MACE-MPA-0 (machine-learned potential) run on Mn5S4Se (R3m) finished: lowest q = 0 optical phonon frequency ν_opt (minus sign if imaginary) = 25.87 cm⁻¹
PBEsol+D3 run on RbSO2F (P21/m), +2% biaxial strain in the (001) plane, other dimensions held finished: strain energy per atom = 2.955 meV atom⁻¹, mean biaxial stress (tension positive) = 1.248 GPa
GGA-PBEsol run on NiCd2Al intermetallic (Pm) finished: V/N = 17.1 Å^3/atom
PBE+U run on cesium europium magnesium fluoride Cs4EuMg3F12 (R-3m) finished: net magnetic moment μ = 0.35 μB/atom
r²SCAN run on Na4Co3O6 (Cm) finished: largest local magnetic moment (spin contribution) = 2.670 μB
PBE+D3(BJ) run on ordered GaSe0.5S0.5 (P-6m2), -1.5% biaxial strain in the (0001) plane (remark: without LO-TO splitting) finished: highest Γ-point phonon frequency = 350 cm⁻¹; vs expt.: unstrained GaSe0.5S0.5 (alloy, layered hexagonal, P63/mmc): highest zone-centre phonon 340 cm⁻¹ (Raman spectroscopy)
EAM (force field) run on FePdNi2 intermetallic (P4/mmm) finished: elastic tensor component C44 = 82.18 GPa, VRH Poisson's ratio = 0.340, polycrystalline longitudinal sound velocity = 4.776 km s⁻¹, isotropic aggregate VS = 2.351 km s⁻¹, Debye temperature ΘD from the average sound velocity = 340.9 K
PET-MAD-S 1.6 (machine-learned potential) run on Ti4C3N (Pm-3m) finished: polycrystalline longitudinal sound velocity = 9.990 km s⁻¹, isotropic aggregate VS = 6.041 km s⁻¹, Debye temperature ΘD from the average sound velocity = 921.2 K
PET-OMAD-S (machine-learned potential) run on ordered Sn0.5Si0.125Ge0.375 (Cm), -1.5% biaxial strain in the (001) plane finished: strain energy per atom = 3.426 meV atom⁻¹, mean biaxial stress (tension positive) = -1.332 GPa
Stillinger-Weber (force field) run on Hg2SeTe (P3m1) finished: V/N = 30.8 Å^3/atom
PET-OMat-S (machine-learned potential) run on potassium tantalum oxide KTaO3 (Pm-3m) finished: V/N = 13.1 Å^3/atom; vs expt.: volume 12.69 Å³/atom (298 K, diffraction)
GGA-PBEsol run on BiGaTe2H2 (Pmm2) (remark: doubtful) finished: lattice parameter a = 3.496 Å, lattice parameter b = 4.486 Å
MACE-MPA-0 (machine-learned potential) run on hafnium titanium vanadium oxide Hf2TiVO8 (Cmm2) finished: V/N = 11.7 Å^3/atom
r²SCAN run on Mg2Zn2Si4P3N5 (P1) finished: calculated bandgap = 2.11 eV
DFT-LDA run on hafnium zirconium chromium nitride HfZrCrN3 (P3m1) finished: electronic density of states near the Fermi level (within about 0.4 eV) = 0.350 states/eV per atom, largest local magnetic moment (spin contribution) = 2.079 μB
GGA-PBEsol run on cesium lithium antimonide CsLi2Sb (Fm-3m) finished: lowest q = 0 optical phonon frequency ν_opt (minus sign if imaginary) = 68.42 cm⁻¹
HSE06@PBE run on tin tungsten oxide SnWO5 (Pm), -3.6% uniaxial strain along [001] finished: calculated minimum direct band gap = 2.996 eV
GGA-PBEsol run on ordered NbAs0.25P0.75 (C2), +4.5% shear strain between [001] and [010] (remark: doubtful) finished: electronic density of states near the Fermi level (within about 0.2 eV) = 0.119 states/eV per atom
r²SCAN run on indium aluminum gallium selenide In2AlGaSe6 (R3) (remark: doubtful: it includes the strain energy of another functional's geometry) finished: formation energy per atom = -0.65 eV/atom
GGA-PBEsol run on hexagonal Na3Sb (P63/mmc), +3% uniaxial strain along [1-100] finished: V/N = 29.2 Å^3/atom; vs expt.: unstrained Na3Sb (P63/mmc): volume 29.48 Å³/atom (diffraction)
GGA-PBE run on vanadium zirconium carbide VZrC2 (P4/mmm), on the lattice of HfZrC2 finished: ⟨dNN⟩ = 2.339 Å, ⟨dNN⟩ (V site, 6-fold coordination) = 2.339 Å
GGA-PBEsol run on ordered Al0.75In0.25P (P-43m), +0.5% biaxial strain in the (001) plane finished: lowest q = 0 optical phonon frequency ν_opt (minus sign if imaginary) = 91.51 cm⁻¹
GGA-PBEsol run on CoNi3Ge2Si2 (Pm), +1.5% biaxial strain in the (001) plane, other dimensions held finished: calculated bandgap = 0.00 eV
GGA-PBE run on beta-Co finished: elastic tensor component C12 = 181.3 GPa, elastic tensor component C44 = 148.6 GPa, largest local magnetic moment (spin contribution) = 1.648 μB, VRH Poisson's ratio = 0.301, polycrystalline longitudinal sound velocity = 6.267 km s⁻¹, isotropic aggregate VS = 3.346 km s⁻¹; vs expt.: C12 160 GPa (298 K), C44 92 GPa (298 K), Poisson's ratio 0.337 (β (fcc), 298 K); Co (P63/mmc): longitudinal speed of sound 5.88 km/s (293 K), transverse speed of sound 3.1 km/s (293 K); Co (cubic close-packed (fcc), nanocrystalline, Fm-3m): ordered moment 1.8 μB (film, 21.6 nm, for Co, 300 K, SQUID magnetometry)
PET-OMAD-S (machine-learned potential) run on ZrSSe, sheet finished: formation energy per atom = -1.45 eV/atom
MACE-MPA-0 (machine-learned potential) run on tin zirconium titanium oxide Sn2ZrTiO6 (R3m) finished: B0 = 97 GPa
HSEsol run on ordered Sn0.75Si0.25 (P3m1) (remark: doubtful: the step to a band edge, which was taken from another method's bands, may not hold here) finished: calculated bandgap = 0.23 eV
DFT-LDA run on Ag (Fm-3m) finished: elastic tensor component C44 = 57.15 GPa, VRH Poisson's ratio = 0.376, polycrystalline longitudinal sound velocity = 4.106 km s⁻¹, isotropic aggregate VS = 1.829 km s⁻¹, Debye temperature ΘD from the average sound velocity = 243.8 K; vs expt.: C44 45.5 GPa (single crystal, 298 K), Poisson's ratio 0.38 (298 K), longitudinal speed of sound 3640 m/s, transverse speed of sound 1.59 km/s (293 K, isotropic solid), Debye temperature 226 K (fcc, calorimetric, low-temperature limit)
revPBE run on ZrHfSiGe (Pm), on the lattice of ZrTiSiGe finished: electronic density of states near the Fermi level (within about 0.2 eV) = 0.209 states/eV per atom
GGA-PBEsol run on Ge3Si (P-4m2), +1% uniaxial strain along [001] finished: lowest q = 0 optical phonon frequency ν_opt (minus sign if imaginary) = 82.00 cm⁻¹
r²SCAN run on Ir5PdGe2Si (Amm2) (remark: doubtful: it includes the strain energy of another functional's geometry) finished: formation energy per atom = -0.19 eV/atom
GFN1-xTB (tight binding) run on indium gallium arsenide InGa2As3 (Cmc21) finished: V/N = 24.3 Å^3/atom